Cd5MgS4Se2 (space group P-3m1)
functional: r2SCAN
V/N: 20.7 Å³ per atom

cubic BaF2 (space group Fm-3m), +1.6% biaxial strain in the (110) plane
functional: r2SCAN
V/N: 20.1 Å³ per atom
experimental value: unstrained BaF2 (Fm-3m): volume 19.86 Å³/atom (diffraction)

Be2CuScTe4 (space group I-42m)
functional: PET-OMat-S (machine-learned potential)
V/N: 26.7 Å³ per atom

ScBiO3 (space group Cc), -1.5% equibiaxial strain in (100)
functional: PBEsol
V/N: 13.2 Å³ per atom
experimental value: unstrained ScBiO3 (C2): volume 13.73 Å³/atom (diffraction)

CaMg3H4N4 (space group P2)
functional: SOGGA
V/N: 10.3 Å³ per atom

Ti2PdNi3Al2 (space group P-4m2)
functional: PBEsol
V/N: 13.0 Å³ per atom

AgAl3 (space group P21/m)
functional: EAM (force field)
V/N: 16.6 Å³ per atom

Ag5In (space group C2/m)
functional: r2SCAN
V/N: 18.0 Å³ per atom

Zr2VRh (space group P4/mmm)
functional: optPBE-vdW
V/N: 18.0 Å³ per atom

SrPdCuGe2 (space group I-4m2), at 4 GPa
functional: SG4
V/N: 18.0 Å³ per atom

mercury telluride (HgTe) (space group Pnma)
functional: r²SCAN+D3(BJ)
V/N: 33.3 Å³ per atom
experimental value: HgTe (F-43m): volume 33.85 Å³/atom (diffraction)

ScCu2GaO4 (space group P-3m1)
functional: r2SCAN
V/N: 11.9 Å³ per atom

Sn6STe5 (space group P-3m1), -4.5% equibiaxial strain in (10-10)
functional: r²SCAN+SOC
V/N: 29.4 Å³ per atom

Sc2VZn (space group P4/mmm)
functional: r²SCAN+rVV10
remark: not the ground state; doubtful
V/N: 18.2 Å³ per atom

CaAl2Si2-type BaMg2As2
functional: PET-OMAD-S (machine-learned potential)
V/N: 26.5 Å³ per atom

AlIn2Se2S2 (space group C2/m)
functional: LDA
V/N: 21.1 Å³ per atom